First-principles data

HSE03 predicts that GaCuMg$_{4}$ [I422] (+1.5% biaxial strain in the (100) plane) (remark: doubtful) has a ΔE vs. the undeformed cell of 0.948 meV per atom.
GFN1-xTB (tight binding) predicts that ordered Ge$_{0.625}$Si$_{0.375}$ [Cm] (+2% biaxial strain in the (010) plane) (remark: without LO-TO splitting) has an ω$_{max}$(Γ) of 318 cm-1.
SCAN predicts that AlCuNiNb [F-43m] has an average DOS within approximately ±0.2 eV of the Fermi level of 0.514 states/eV per atom and a ⟨v$_{F}$⟩ of 4.019 10⁵ m/s.
DFT (PBEsol) predicts that Zn4S2SeTe [P-4m2] has a Hill-averaged shear modulus G$_{H}$ of 29.53 GPa, a modulus of elasticity (Hill average) of 77.13 GPa, an elastic stiffness c11 of 115.8 GPa, an elastic stiffness c12 of 31.14 GPa and an elastic stiffness c13 of 53.52 GPa.
DFT (PBEsol) predicts that Pd$_{5}$Pt$_{3}$ [R-3m] (on the lattice of Pt3Ag5) has a ρ$_{ph}$(300 K) in the ab plane of 13.97 μΩ·cm, a ρ$_{ph}$(300 K) along c of 15.99 μΩ·cm, an electron-phonon coupling constant λ of 0.449 and an electron mean free path at 300 K of 4.472 nm.
r²SCAN+D3(BJ)-ATM predicts that Zn$_{2}$Cd$_{3}$S$_{3}$Se$_{2}$ [R3m] has a hole effective mass (harmonic mean over directions) of 0.327 m₀.
DFT (PBEsol) predicts that Mg4TiAg [P4/mmm] has a K$_{0}$ of 56 GPa.
DFT (LDA) predicts that WO$_{2}$ (tungsten(IV) oxide) [Fm-3m] (+0.5% biaxial strain in the (001) plane) has a V/N of 9.6 Å3/atom. Experimentally, unstrained WO2 (P21/c) has a volume of 11.09 Å³/atom (diffraction).
hybrid DFT (HSE06) predicts that B$_{2}$AsSb [R3m] has a calculated E$_{gap}$ of 1.21 eV.
r²SCAN+SOC gives CuAlTe2 [I-42d] a calculated E$_{gap}$ of 1.51 eV. Experimentally, CuAlTe2 (I-42d) has a band gap of 2.06 eV (approximate).
DFT (LDA) predicts that Br4ICl3 [Imm2] has a Hill-averaged shear modulus G$_{H}$ of 7.71 GPa, a modulus of elasticity (Hill average) of 20.02 GPa, a highest Γ-point phonon frequency of the simulation cell of 275.3 cm-1, a formation energy referenced to the Cmcm phases of BrCl and BrI of -12.32 meV per atom and a ν$_{VRH}$ of 0.297.
hybrid DFT (HSE06) predicts that In$_{3}$Ga$_{2}$AsBi$_{4}$ [R3m] has a calculated E$_{gap}$ of 0.00 eV.
TM gives In$_{2}$Pd [I4/mcm] a V/N of 20.0 Å3/atom.
hybrid DFT (HSE06) predicts that Pt$_{2}$YCa [P4/mmm] (+1.5% uniaxial strain along [001], other dimensions held) has a lowest zone-centre optic mode frequency (negative when imaginary) of 67.99 cm-1.
DFT (LDA) predicts that O3-type sodium cobalt oxide has a conduction-band effective mass of 1.05 m₀.
DFT (PBEsol) predicts that AlSc3Ru2 [P4/mmm] has an enthalpy of formation of -0.56 eV atom⁻¹.